| formula | symmetry | system | functional | remark | result | measured |
|---|---|---|---|---|---|---|
| Ti2PtAl | P3m1 | - | DFT-r2SCAN | - | mean density of states in a window of roughly ±0.2 eV centred on EF 0.703 states/eV per atom; mean Fermi speed 2.711 10⁵ m/s; Drude plasma energy ħω_p averaged over directions 3.629 eV; in-plane Drude plasma frequency 4.273 eV; c-axis Drude plasma frequency 1.728 eV; directionally averaged resistivity–mean free path product 14.29 10⁻¹⁶ Ω m² | - |
| NbTiCN | P4/mmm, #123 | - | r²SCAN+D3(BJ) | - | mean density of states in a window of roughly ±0.2 eV centred on EF 0.371 states/eV per atom; mean Fermi speed 7.405 10⁵ m/s; modulus of rigidity (Hill average) 214.5 GPa; isotropic Young's modulus in the Voigt–Reuss–Hill (VRH) scheme 522.6 GPa; c11 572.8 GPa; c12 200.9 GPa | NbTiCN (alloy, Fm-3m): Young's modulus 460 GPa (sound velocity) |
| TiS | P-6m2, #187 | - | DFT-PBE | doubtful | mean density of states in a window of roughly ±0.2 eV centred on EF 0.207 states/eV per atom | - |
| HfZr2CN2 | I4/mmm, #139 | - | WC | - | mean density of states in a window of roughly ±0.2 eV centred on EF 0.256 states/eV per atom | - |
| ThCr2Si2-type Ru2BaAs2 | - | - | AM05+SOC | - | mean density of states in a window of roughly ±0.2 eV centred on EF 0.367 states/eV per atom | - |
| RhCuAl2 | P4/mmm | - | DFT-PBEsol | - | mean density of states in a window of roughly ±0.2 eV centred on EF 0.294 states/eV per atom; mean Fermi speed 7.133 10⁵ m/s; modulus of rigidity (Hill average) 72.82 GPa; isotropic Young's modulus in the Voigt–Reuss–Hill (VRH) scheme 190.7 GPa; c11 229.0 GPa; c12 132.7 GPa | - |
| CaNi2Si2 | I4/mmm | - | DFT-r2SCAN | - | mean density of states in a window of roughly ±0.2 eV centred on EF 0.549 states/eV per atom; Drude plasma energy ħω_p averaged over directions 5.538 eV; in-plane Drude plasma frequency 5.570 eV; c-axis Drude plasma frequency 5.473 eV; directionally averaged resistivity–mean free path product 9.374 10⁻¹⁶ Ω m²; resistivity–mean free path product in the basal plane 8.643 10⁻¹⁶ Ω m² | - |
| Ru2LaSi2 | I4/mmm, #139 | on the lattice of LaNi2Si2 | DFT-r2SCAN | - | mean density of states in a window of roughly ±0.2 eV centred on EF 0.398 states/eV per atom; Drude plasma energy ħω_p averaged over directions 4.715 eV; in-plane Drude plasma frequency 3.769 eV; c-axis Drude plasma frequency 6.186 eV; directionally averaged resistivity–mean free path product 14.39 10⁻¹⁶ Ω m²; resistivity–mean free path product in the basal plane 21.86 10⁻¹⁶ Ω m² | - |
| NbC | Pm-3m, #221 | - | DFT (LDA) | - | mean density of states in a window of roughly ±0.2 eV centred on EF 1.010 states/eV per atom | - |
| rock-salt HfC | - | - | RPBE+SOC | - | mean density of states in a window of roughly ±0.2 eV centred on EF 0.134 states/eV per atom | - |
| MoAl | Cmmm, #65 | - | DFT-PBEsol | - | mean density of states in a window of roughly ±0.2 eV centred on EF 0.555 states/eV per atom; mean Fermi speed 6.303 10⁵ m/s; Drude plasma energy ħω_p averaged over directions 7.024 eV; directionally averaged resistivity–mean free path product 7.402 10⁻¹⁶ Ω m² | - |
| TaC2 | P6/mmm | on the lattice of TaB2 | SCAN | - | mean density of states in a window of roughly ±0.2 eV centred on EF 0.451 states/eV per atom; mean Fermi speed 8.351 10⁵ m/s | - |
| hexagonal NiSe | P63/mmc, #194 | - | vdW-DF2 | - | mean density of states in a window of roughly ±0.2 eV centred on EF 0.784 states/eV per atom; mean Fermi speed 3.278 10⁵ m/s | - |
| TaWNb2 | Fm-3m | on the lattice of TaWMo2 | DFT (LDA) | - | mean density of states in a window of roughly ±0.2 eV centred on EF 0.923 states/eV per atom; mean Fermi speed 6.816 10⁵ m/s | - |
| hcp Ti | - | - | DFT (LDA) | - | mean density of states in a window of roughly ±0.2 eV centred on EF 1.064 states/eV per atom; mean Fermi speed 2.735 10⁵ m/s | - |
| alpha′-InAg3 | Pm-3m, #221 | - | DFT-PBE | doubtful | mean density of states in a window of roughly ±0.2 eV centred on EF 0.315 states/eV per atom | - |